Calculated properties

Compound	Symmetry	Case	Functional	Remark	Calculated bandgap [eV]	measured
Pb5S2SeTe2	I4mm	at 2 GPa	WC	-	0.4	-
Mg$_3$Be$_2$Se$_4$Te	Imm2	-	HSE	-	2.4	-
Ba$_2$Ni$_2$Pd$_2$Sb$_3$	I$\bar{4}$m2	-	vdW-DF2	-	0.0	-
B2 CoGa	Pm$\bar{3}$m	under 10 GPa pressure	HISS	-	0.0	-
ScPt$_5$Sb	P4/mmm	under 4.5 GPa pressure	LDA	-	0.0	-
C$_5$H$_4$F$_2$OS$_2$	C2/c	+1.5% (100) biaxial strain, out-of-plane dimension fixed	RS-DDH	-	6.4	-
CdO	Fm-3m	-1% biaxial strain in the (001) plane	vdW-DF3-opt2	-	0.0	unstrained CdO (Fm-3m): optical gap 2.3 eV (direct)
Nb2Rh	Fmmm	-	HSE	-	0.0	-
Li$_9$Mg$_2$ZnO$_3$	P$\bar{3}$m1	-	r²SCAN	-	0.0	-
InAl$_5$P$_3$Sb$_3$	P3m1	-	HSE	-	0.3	-
NaGaHfTe4	Cm	-	HISS	-	0.4	-
B2 VRu	Pm-3m	+1.2% uniaxial strain along [111]	WC	-	0.0	unstrained VRu (CsCl type, Pm-3m): band gap 0 eV (a metal, no gap)
ordered PbS$_{0.5}$Se$_{0.5}$	P4/mmm	-	revTPSS	-	0.3	PbS0.5Se0.5 (alloy, Fm-3m): band gap 0.33 eV (300 K)
Na$_2$H$_{11}$PO$_8$	Pmn2$_1$	-1.5% [100] uniaxial strain	rVV10	-	5.0	-
Ca$_2$Ir$_3$Si	R$\bar{3}$m	-	HSEsol	-	0.0	-
Mn$_2$P$_2$O$_7$	C2/m	using the Co$_2$P$_2$O$_7$ cell parameters	HSE	-	4.6	-
In$_5$GaSb$_5$As	P3m1	ε$_{biax}$ = -0.75% in the (0001) plane	N12	-	0.0	-
AgCd$_2$AlSe$_4$	Cm	-	M11	-	6.0	-
ScBi$_3$Sb$_2$Te$_9$	P3m1	-	LDA	-	0.2	-
ZrRhAl$_5$	P4/mmm	ε$_{biax}$ = -2.4% in the (100) plane	HSE	-	0.0	-
Hf$_3$Te$_2$	I4/mmm	+2.4% (001) biaxial strain, out-of-plane dimension fixed	HSE06+D3(BJ)	-	0.0	-
ordered Rb$_{1.5}$K$_{0.5}$ZnPb	Pm	ε$_{biax}$ = -1.5% in the (001) plane	GGA-PBEsol	-	0.3	-
Ti2S3	R-3	+1.5% uniaxial strain along [11-20]	GFN1-xTB (tight binding)	doubtful: it relaxed to a cell whose proportions differ from the given one's by over 8%	0.0	-
C$_9$H$_7$N$_5$	P$\bar{1}$	under 3 GPa pressure	GW (G0W0 from r2SCAN)	-	5.9	-
ordered Sn$_{1.25}$Si$_{0.75}$Pb	P3m1	-	optB88-vdW	-	0.0	-
HgAlBr$_4$	P$\bar{1}$	-	GW (G0W0 from r2SCAN)	-	4.3	-
C$_{22}$H$_{12}$S$_2$	P2$_1$	shear strain of +3% between the [010] and [100] directions	GW (G0W0 from PBEsol)	doubtful: the cells may differ in a second way, such as a distortion that only some of them made, so their differences needn't come from the stated change	2.7	-
AgNCO	R3m	-	QSGW	-	5.0	-
W	Pm$\bar{3}$n	-	HSEsol	-	0.0	band gap 0 eV (β, a metal, no gap)
Ne	Fm$\bar{3}$m	-	HSE06+D3	-	14.7	Ne (Fm-3m): band gap 21.58 eV (at an unstated temperature, by optical transmission, on a film)
ordered Mn$_2$FeIn$_{0.5}$Ga$_{0.5}$	Pmmm	using the Mn$_4$Fe$_2$AlGa cell parameters	PBEsol+DMFT	-	0.0	-
HfHgS$_2$	R$\bar{3}$m	-	HSE	-	0.6	-